First-principles data

SrNiHf2O6 (Pmn21) was studied in r2SCAN+U, where its volume equals 12.4 Å³ per atom. Sr4SnRuO8 (P4/mmm, no. 123) was studied in r²SCAN, where its volume equals 14.3 Å³ per atom. Fe2AlIrO6 (Pnnm, no. 58) was studied in r²SCAN, where its volume equals 10.4 Å³ per atom. Within r²SCAN, Sc3S4 (C2/m) is found to have a volume of 20.6 Å³ per atom. Within r²SCAN, aragonite calcium carbonate (Pnma, no. 62) is found to have a volume of 11.2 Å³ per atom. As measured, it has a volume of 11.35 Å³/atom (diffraction). Mn3InGaAs4 (Cmmm, no. 65) was studied in r2SCAN+rVV10, where its volume equals 18.5 Å³ per atom. NiCr3O6 (Pc, no. 7) was studied in r2SCAN+U, where its volume equals 9.6 Å³ per atom. Within r2SCAN+rVV10, La3NbS5 (R-3) is found to have a volume of 25.8 Å³ per atom. Within r2SCAN+rVV10, ZrSe3 (P21/m) is found to have a volume of 24.1 Å³ per atom. In experiments on it, the volume is 23.89 Å³/atom (diffraction). BaInAlSi (Pmn21, no. 31) was studied in r²SCAN, where its volume equals 27.3 Å³ per atom. Cs4KS5 (Cm, no. 8) was studied in r²SCAN, where its volume equals 42.0 Å³ per atom. SbO(AsO4) (C2/c, no. 15) (no spin) was studied in r2SCAN+rVV10, where its volume equals 13.2 Å³ per atom. As measured, SbO(AsO4) (P212121) has a volume of 14.04 Å³/atom (diffraction). Within r2SCAN+rVV10, CdOI2 (P21/c) is found to have a volume of 28.6 Å³ per atom. GeTeS (P-4, no. 81) was studied in r2SCAN+rVV10, where its volume equals 28.4 Å³ per atom. Within r²SCAN, Mg2GaSbN4 (Pmn21, no. 31) is found to have a volume of 12.8 Å³ per atom. Within GGA-PBEsol, CoNi2P (I-4) is found to have a volume of 10.5 Å³ per atom. Within r²SCAN, barium dimolybdate (BaMo2O7) (P21/c, no. 14) is found to have a volume of 14.8 Å³ per atom. Na3CoO(CO3)2 (P-1, no. 2) was studied in HSE06, where its volume equals 12.5 Å³ per atom. Within r²SCAN, WNiCu2 (P-3) is found to have a volume of 12.4 Å³ per atom. InGaS3 (Cc, no. 9) was studied in r²SCAN, where its volume equals 24.6 Å³ per atom. Within r²SCAN, TaSiO4 (P321, no. 150) is found to have a volume of 14.0 Å³ per atom. Within r²SCAN, SrZnAl2S5 (Pna21) is found to have a volume of 24.4 Å³ per atom. Within r2SCAN+rVV10, W2Au3P5 (Pmn21) is found to have a volume of 17.9 Å³ per atom. Bi3S5 (C2/m, no. 12) was studied in r2SCAN+rVV10, where its volume equals 25.3 Å³ per atom.